PBEsol gives Ag<sub>2</sub>Al<sub>5</sub>IrRu [Pmm2, no. 25] a theoretical bandgap energy of 0.00 eV.
PBE predicts that HfZrO4 [I41/a] (+1% uniaxial strain along [001]) has a theoretical bandgap energy of 4.31 eV.
HSE06 predicts that rubidium fluoride (RbF) [Fm-3m, no. 225] has a theoretical bandgap energy of 8.06 eV. As measured, it has a band gap of 10.3 eV.
GLLB-SC predicts that lead scandium niobate (Pb<sub>2</sub>ScNbO<sub>6</sub>) [P4/mmm, no. 123] has a theoretical bandgap energy of 2.95 eV. In the lab, Pb2ScNbO6 (alloy, Pm-3m) shows a band gap of 3.2 eV (optical absorption edge).
PBE gives Fe2IrPd5 [I4/mmm] (at 8 GPa) a theoretical bandgap energy of 0.00 eV.
PBE gives C<sub>5</sub>Ti<sub>8</sub> [R-3m, no. 166] (4 GPa) a theoretical bandgap energy of 0.00 eV.
GFN1-xTB (tight binding) predicts that an isolated sheet of Nb<sub>2</sub>S<sub>3</sub>Se (biaxially strained in plane by +4.8%) has a theoretical bandgap energy of 0.00 eV.
PBEsol gives STeW [P-6m2, no. 187] (remark: doubtful: the gap is so narrow that the bands may be crossed or inverted) a theoretical bandgap energy of 0.02 eV.